DFT results

nickel orthosilicate (Ni2SiO4) in Fd-3m, Hf on the Ni site, 1 out of 8 by DFT (PBEsol) => net spin moment of the cell 12 μB, largest spin moment on one atom 1.546 μB
CsK2Cr3Te6 in C2/m by B3LYP (remark: doubtful: it includes the strain energy of another functional's geometry) => energy of mixing from CsCrTe2 and KCrTe2 in the R-3m structure 9.633 meV/atom
Ga2Se3 in I41md by r2SCAN meta-GGA => volume 28.1 Å³ per atom [measured: Ga2Se3 (Cc): volume = 24.56 Å³/atom (diffraction)]
Cd2Hg3Zn3S8 in P-4, Ga substituting for Cd (site 1 of 2), 1 in 4 by mBEEF => calculated widest gap near the Fermi level 1.246 eV, calculated gap between filled and empty levels 0.000 eV
Hf3Zr2CN4 in I4/mmm, Ta substituting for Zr, 1 in 10 by HSE06 hybrid DFT (remark: doubtful) => density of states within about 0.4 eV of the Fermi level 0.221 states/eV per atom
ordered Sn0.125Ge0.875 in Imm2, neutral Sn vacancy, supercell of 32 atoms by r2SCAN meta-GGA => density of states within about 0.4 eV of the Fermi level 0.159 states/eV per atom
Ni2Al9 in P21/c, Hg on the Al site (site 5 of 5), 1 out of 36 by r2SCAN meta-GGA => lattice constant a 6.176 Å, lattice constant b 6.269 Å, lattice constant c 8.586 Å, mean distance from the doped site to its 2 nearest neighbours 2.651 Å, change in volume per atom 1.067 %
EuMo6Se8 in R-3, neutral Se vacancy (3-fold site), 30-atom cell, from the pure elements by DFT (PBEsol) => defect formation energy 2.84 eV
PtCu4Ga(10-10) in P-3m1, 3.6 Å thick by SG4 => work function 4.41 eV
Pd2Al(110) in I4/mmm, 14.5 Å thick by HSE06 hybrid DFT => calculated band gap 0.00 eV
Mg2VI6 in P-31m, sheet, 1 layer by HSE06+D3 => largest spin moment on one atom 2.674 μB
Be12Pd in I4/mmm, Ag substituting for Pd, 1 in 4 by r²SCAN+rVV10 => density of states within about 0.4 eV of the Fermi level 0.173 states/eV per atom
Nb2IrRh in P4/mmm, Ta on the Nb site, 1 out of 16 by r2SCAN meta-GGA => substitution energy -0.13 eV
Ti3VO8(001) in Immm, 9.7 Å thick by PET-OMat-S (machine-learned potential) => surface energy 0.55 J/m²
antifluorite magnesium germanide, Be on the Mg site, 1 out of 32 by r²SCAN+SOC => calculated widest gap near the Fermi level 0.355 eV, calculated gap between filled and empty levels 0.355 eV [measured: undoped Mg2Ge (Fm-3m): band gap = 0.55 eV (polycrystal, thermal gap, extrapolated to 0 K)]
ordered AlP0.5As0.5(100) in Pca21, 6.8 Å thick by sX-LDA => calculated smallest direct gap 2.403 eV
Rh8Sn in I4/mmm by PET-OMat-S (machine-learned potential) => elastic constant C44 120.7 GPa, Poisson's ratio (Hill average) 0.308, longitudinal speed of sound in a polycrystal 5.456 km/s, transverse speed of sound in a polycrystal 2.876 km/s, elastic Debye temperature 390.7 K
BeGeN2(100) in Pna21, 5.1 Å thick by r2SCAN meta-GGA => electron affinity 3.31 eV
Ir4CoAl5 in P4/mmm by r2SCAN meta-GGA => lattice constant a 2.969 Å, lattice constant c 14.78 Å
BaPdTe(110) in I41md, 11.4 Å thick by DFT (PBEsol) => ionization potential 3.48 eV
Pt3Ni2CuAl6 in Cmmm, neutral Al on the Ni site, supercell of 24 atoms by HSE06 hybrid DFT => density of states within about 0.4 eV of the Fermi level 0.218 states/eV per atom
Rh3Bi2Se2 in C2/m, P substituting for Se, 12.5% P by r2SCAN meta-GGA => density of states within about 0.4 eV of the Fermi level 0.472 states/eV per atom
IrSnSe4 in C2/m, 2D slab, 2-layer by r²SCAN+D3(BJ) => density of states within about 0.2 eV of the Fermi level 0.613 states/eV per atom
HfTi2O6 in Cm, neutral O self-interstitial, relative to the pure elements, supercell of 36 atoms by r²SCAN+rVV10 => defect formation energy 1.50 eV
Ni2AuZn(100) in I-4m2, 7.5 Å thick by DFT (PBEsol) => work function 4.91 eV
CaTi2Ir2 in I4/mmm by MACE-MPA-0 (machine-learned potential) => bulk modulus 116 GPa
B2 TiRu in Pm-3m, Mn on the Ru site, 1 out of 16 by r²SCAN+rVV10 (remark: doubtful: the average over energy may be far from the value at the Fermi level itself, and can even change the other way) => density of states within about 0.4 eV of the Fermi level 0.239 states/eV per atom
Ti3MoC3N in Cm by DFT (PBEsol) => density of states within about 0.4 eV of the Fermi level 0.359 states/eV per atom
AuIn3SnSb in Pmm2, Ge on the Sn site, 1 out of 4 by MACE-MPA-0 (machine-learned potential) => substitution energy 0.21 eV
W2TiMoS8 in P3m1, Sb substituting for Mo, 1 in 4 by HSE06+D3(BJ) => density of states within about 0.4 eV of the Fermi level 0.147 states/eV per atom
TiAu8 in I4/mmm, neutral Au vacancy (next to 10 Au and 2 Ti), supercell of 27 atoms by DFT (PBEsol) => density of states within about 0.4 eV of the Fermi level 0.712 states/eV per atom
CaGe2O5 in Pbam, P substituting for O (site 4 of 4), 1 in 20 by HSE06 hybrid DFT => calculated widest gap near the Fermi level 1.784 eV, calculated gap between filled and empty levels 1.784 eV, net spin moment of the cell 1 μB, largest spin moment on one atom 0.428 μB